Formula, Space group, System, Method, Remark, Result, experiment
magnesium iodide, -, "2D sheet, uniaxial ΔL/L0 = -0.8% along the in-plane direction orthogonal to a shortest lattice vector", PBEsol, -, electron affinity 2.79 eV, -
InCuH2O2, P-4m2, at 4 GPa, PBE, doubtful, density of states within about 0.2 eV of the Fermi energy 0.099 states/eV per atom, -
GeSiP2O, Cc, -, PBEsol, -, effective mass of electrons 0.40 m_e, -
ZrRuCo5Ge6 (zirconium ruthenium cobalt germanide), Cmm2, -1.5% (010) biaxial strain, PBEsol, -, density of states within about 0.4 eV of the Fermi energy 0.716 states/eV per atom; E_strained − E_unstrained 8.071 meV per atom; avg. in-plane stress (+ = tension) -6.685 GPa, -
GeSiO4, P312, -, rigid-ion Morse (force field), doubtful, average volume per atom 18.9 Å³ per atom, -
yttrium disilicide, P6/mmm, +1% (0001) biaxial strain, PBEsol, -, strain along the (0001) plane normal -0.677 %, -
zinc tungstate, -, 2D sheet, HSE06, -, ionization energy 8.80 eV, -
BaNCSCl, P21/m, +3% uniaxial strain along [010], PET-OMat-S+D3(BJ) (machine-learned potential), -, average volume per atom 23.3 Å³ per atom, unstrained BaNCSCl (P21/m): volume 23.32 Å³/atom (diffraction)